First-principles data

Rb2Sn5As6 (I-43m, no. 217) was studied in r²SCAN+rVV10, where its volumetric mass density equals 4.71 g/cc, its energy relative to competing phases equals 239 meV/atom and its cohesive energy per atom equals 2.97 eV/atom.
GaAlN2 (P3m1, no. 156) (temperature: 300) was studied in HSE06, where its c-axis κl at T = 300 K obtained by solving the BTE at the HSE06 level equals 140.43 W/(m·K).
Within r2SCAN, ZnTe (P6422, no. 181) is found to have an ion-clamped dielectric constant (r²SCAN) of 10.86. Experimentally, ZnTe (F-43m) has an electronic permittivity of 7.28 (300 K).
The (10-11) surface of Ba2PtIn2BiAs2 (P3m1, no. 156) was studied in r²SCAN+rVV10, where its E_surf equals 0.73 J m-2.
Within HSE06, MgSnN2 (R-3m, no. 166) is found to have a computed bandgap energy of 3.16 eV. As measured, MgSnN2 (alloy, Fm-3m) has a band gap of 2.3 eV.
Within r²SCAN+rVV10, the (0001) surface of Th2SCl2 (R-3m, no. 166) is found to have a work function φ of 3.36 eV.
Within r2SCAN, 4H-Si (P63/mmc, no. 194) is found to have a fraction of the positive contribution to thermal expansion canceled by modes with negative Grüneisen parameters at 300 K (r2SCAN) of 29 %, a mean linear thermal expansion coefficient at 300 K within the full quasi-harmonic approximation (r2SCAN) of 2.8 ×10⁻⁶ K⁻¹, a highest linear thermal expansivity over all directions at 300 K from r2SCAN of 2.9 ×10⁻⁶ K⁻¹, a minimum principal CTE α_min at 300 K (r2SCAN) of 2.8 ×10⁻⁶ K⁻¹ and a range of linear CTE across the three axes (r2SCAN, 300 K) of 0.1 ×10⁻⁶ K⁻¹. Measurements on Si (Fd-3m) find a linear thermal expansion coefficient of 2.62 10⁻⁶/K (at 300 K).
Ti3Ni20P6 (R3m, no. 160) was studied in r²SCAN, from the Fermi surface, where its mean plasma frequency equals 1.30 eV.
Within r2SCAN, the (011) surface of Si2Te3 (Cm, no. 8) is found to have an E_surf of 0.16 J m-2.
Within r2SCAN, Pd4ZnAl3 (P4/mmm, no. 123) is found to have a bulk modulus B of 167 GPa.
La4O4Se3 (Amm2, no. 38) was studied in r²SCAN+rVV10, where its cell volume per atom equals 20.9 Å³/atom. Experimentally, it has a volume of 21.19 Å³/atom (diffraction).
The (111) surface of TaMn (Pm-3m) (no spin) was studied in r2SCAN, where its E_surf equals 3.74 J m-2.
K3Ni2SbO6 (P6322) was studied in r²SCAN+U, where its bulk modulus B equals 110 GPa.
Within Boltzmann equation in r²SCAN+rVV10, BaPb4Se5 (I4/m, no. 87) (temperature: 300) is found to have a mean phonon Γ/ω at 300 K (r2SCAN BTE) of 13.06 %.
Within PBEsol, Y2Rh3Cu (R-3m, no. 166) is found to have a computed bandgap energy of 0.00 eV.
Sn2GeAs2 (R-3m, no. 166) was studied in optB86b-vdW, where its E_form equals -0.01 eV/atom.
Within r²SCAN+rVV10, for the best-conducting or the mean polarisation, Bi17Te2 (R-3m) (remark: above a zero of ε1 at 0.52 eV that is too damped to count) is found to have an energy of the lowest-lying plasmon mode for the most conducting or the mean polarization of 13.85 eV.
ZnGeAsP (Cc, no. 9) was studied in r2SCAN, where its shear modulus μ equals 49 GPa and its tensile modulus equals 122 GPa.
Within r2SCAN, dolomite CaMg(CO3)2 is found to have a volumetric mass density of 2.88 g/cc, an energy relative to competing phases of -6 meV/atom and a cohesive energy per atom of 5.93 eV/atom. Experimentally, it has a density of 2.86 g/cm³.
Within r2SCAN, Ti2ZnAl3 (Cmmm) is found to have a net spin moment of 0.00 μB/atom.
Ca5In2P6 (Pbam) was studied in HSE06, where its computed min. direct gap equals 1.18 eV.
GdFeNi4 (P6/mmm, no. 191) was studied in r2SCAN, where its cell volume per atom equals 13.8 Å³/atom.
Within Eliashberg theory (on r²SCAN's linear response, with PBEsol's spin-orbit correction), AcPb3 (R-3m, no. 166) is found to have a γ (r2SCAN, with SOC correction if any) of 13.39 mJ/(mol K²), an anisotropic Eliashberg Tc with the r2SCAN functional (incl. SOC correction, if any) of 4.6 K, an electron-phonon coupling constant λ of 1.18, a superconducting critical temperature Tc from the isotropic Eliashberg equations of 4.6 K, a relative spread of the superconducting gap over the Fermi surface (r2SCAN, with any SOC correction) of 11 % and a r2SCAN London penetration depth λL in the clean limit, including any SOC correction of 98 nm.
Within r²SCANh, K2CdSnTeSeS2 (Cm) is found to have an εs of 9.7.
GaGePN4 (R3, no. 146) was studied in first-order quasi-harmonic phonons in HSE06 (with r²SCAN's k-mesh correction), where its HSE06 maximum directional coefficient of thermal expansion at 300 K equals 2.1 ×10⁻⁶ K⁻¹ and its maximum absolute principal thermal expansivity at 300 K from HSE06 equals 2.1 ×10⁻⁶ K⁻¹.
NaAuO2 (Cmcm, no. 63) was studied in Boltzmann equation in the hybrid HSE06, where its fractional contribution of the wave-like channel to κph at T = 300 K (BTE, HSE06 force constants) equals 1.69 %, its lattice thermal conductivity anisotropy κ_max/κ_min at 300 K (HSE06) equals 14.6, its κL along the lowest-κL direction (HSE06, 300 K) equals 2.37 W/(m·K), its mean relative phonon linewidth at 300 K (HSE06) equals 2.7 % and its HSE06-BTE ⟨κl⟩ at 300 K equals 13.30 W/(m·K).
Within r2SCAN, the (111) surface of Hg2MoO4 (P21/c) is found to have an E_surf of 0.21 J m-2.
Within r2SCAN, CaTa2Si4O14 (Pmc21, no. 26) is found to have an E_form of -3.09 eV/atom.
MgTiVB2N2 (R3m, no. 160) was studied in r2SCAN, where its volumetric mass density equals 4.59 g/cc, its energy relative to competing phases equals 140 meV/atom, its cohesive energy per atom equals 5.83 eV/atom and its Fermi-level density of states equals 0.30 per eV per atom.
ZrNb2WO4(AsO4)4 (I4) was studied in r²SCAN+rVV10, where its bulk modulus B equals 70 GPa.
Cd3SeS2 (Fdd2, no. 43) was studied in r²SCAN+rVV10, for one domain at 0 K, where its absolute c-axis piezoelectric strain coefficient d33 equals 0.0 pC/N.
The (111) surface of Ta3Nb3V2Ir8Ge8 (P-4, no. 81) was studied in r2SCAN (remark: may be polar), where its E_surf equals 2.39 J m-2.